First-principles data

Task: estimate the r2SCANh result for CoF$_{3}$ (space group C222$_{1}$, no. 20).
Answer: V/N 11.2 Å^3/atom
In the lab, CoF3 (R-3c) shows a volume of 12.09 Å³/atom (diffraction).

Q: What does a learned potential, Reuss's bound at 300 K, on a structure that the potential relaxed and DFT didn't give for Na$_{2}$Mg$_{3}$C$_{6}$Cl$_{8}$ (space group P$\bar{3}$m1, no. 164)?
A: The Reuss bulk modulus at room temperature from a machine-learning interatomic potential is 25.8 GPa.

Q: What does r2SCAN+rVV10 give for NiBi$_{2}$ (space group C2/m, no. 12)?
A: The ρ is 11.26 g/cm^3, the cohesive energy per atom is 3.33 eV/atom and the total DOS at the Fermi energy is 0.451 per eV per atom.

Task: estimate the PBE result for GdY$_{2}$ScO$_{6}$ (space group P$\bar{1}$, no. 2).
Answer: formation energy -3.54 eV/atom

Q: What does PBE give for double perovskite Ba$_{2}$MgWO$_{6}$?
A: The ρ is 7.04 g/cm^3, the formation energy with respect to competing phases is -43 meV/atom and the cohesive energy per atom is 5.98 eV/atom.

Q: What does r2SCAN+rVV10 give for NbBS (space group P6$_{3}$/mmc, no. 194)?
A: The formation energy is -1.07 eV/atom.

Task: estimate the r2SCAN+U result for Cd2F8U (space group I-42m).
Answer: formation energy -3.17 eV/atom

Task: estimate the r2SCANh result for TlGaO$_{2}$ (space group Ima2, no. 46).
Answer: net magnetic moment μ 0.00 μB per atom

Q: What does PBE give for Nb$_{4}$MoOs$_{3}$ (space group Im$\bar{3}$m, no. 229)?
A: The elastic shear modulus is 88 GPa and the Young's modulus is 238 GPa.

Q: What does r2SCAN give for PrMgPt (space group P$\bar{6}$2m, no. 189)?
A: The V/N is 22.9 Å^3/atom.
Experimentally, it has a volume of 22.48 Å³/atom (diffraction).

Task: estimate the r2SCAN+rVV10 result for Cs$_{2}$LaReO$_{6}$ (space group Fm$\bar{3}$m, no. 225).
Answer: net magnetic moment μ 0.00 μB per atom

Q: What does r2SCAN+U give for LuFe2HfO6 (space group Pc)?
A: The V/N is 11.2 Å^3/atom.

Q: What does PBE give for CaGd$_{3}$SbO$_{4}$ (space group Cm, no. 8)?
A: The formation energy is -2.84 eV/atom.

Task: estimate the r2SCAN+rVV10 result for Na$_{2}$Mg(SO$_{3}$)$_{2}$·2H$_{2}$O (space group P$\bar{1}$, no. 2).
Answer: V/N 11.1 Å^3/atom

Task: estimate the HSEsol result for TlCaI$_{3}$ (space group R$\bar{3}$, no. 148).
Answer: computed min. direct gap 4.02 eV, ρ 4.79 g/cm^3 and formation energy with respect to competing phases 25 meV/atom

Task: estimate the r2SCAN result for La2Ni5C3 (space group P4/mbm) (no spin).
Answer: ρ 7.32 g/cm^3, cohesive energy per atom 5.72 eV/atom and total DOS at the Fermi energy 0.23 per eV per atom

Q: What does r2SCAN linear response give for PbOs$_{2}$O$_{6}$ (space group P$\bar{3}$1m, no. 162) (transition: Néel)?
A: The paramagnetic Curie temperature θ$_{p}$ from linear-response theory is -1048 K, the width of the magnon spectrum calculated by linear response is 216 meV and the magnon velocity from linear response is 77.5 km/s.

Task: estimate the r2SCAN+D4 result for (SCl2)(POCl3) (space group P-1).
Answer: formation energy with respect to competing phases 38 meV/atom

Q: What does PBE give for NiMn$_{2}$O$_{4}$Br (space group P4/nmm, no. 129)?
A: The net magnetic moment μ is 0.88 μB per atom.

Q: What does r2SCAN give for NaTlZn$_{2}$F$_{6}$ (space group Pmc2$_{1}$, no. 26)?
A: The net magnetic moment μ is 0.00 μB per atom.

Task: estimate the r2SCAN+rVV10 result for Sr$_{3}$P$_{2}$S$_{8}$ (space group R$\bar{3}$m, no. 166).
Answer: ρ 3.21 g/cm^3, formation energy with respect to competing phases 82 meV/atom and cohesive energy per atom 4.24 eV/atom

Task: estimate the PBEsol, harmonic result for Ba$_{2}$Be$_{3}$O$_{5}$ (space group P321, no. 150).
Answer: minimum PBEsol ω$_{opt}$ at Γ (< 0 if imaginary) 86 cm⁻¹, PBEsol wavenumber of the highest mode at q = 0 with no LO-TO correction 965 cm⁻¹, PBEsol frequency of the softest cell-doubling mode (negative values denote imaginary modes) 50 cm⁻¹, largest imaginary phonon frequency from PBEsol (shown as negative, 0 if none) 0 cm⁻¹, PBEsol highest phonon frequency ω$_{max}$ 1040 cm⁻¹ and ⟨ω$_{ph}$⟩ from PBEsol 438 cm⁻¹

Task: estimate the PBE result for B2 CeMg (space group Pm-3m).
Answer: computed band gap 0.00 eV
In the lab, it shows a band gap of 0 eV (CsCl type, a metal, no gap).

Task: estimate the r2SCAN+rVV10 result for KCaBi (space group P4/nmm, no. 129).
Answer: ρ 3.99 g/cm^3, formation energy with respect to competing phases 9 meV/atom and cohesive energy per atom 2.76 eV/atom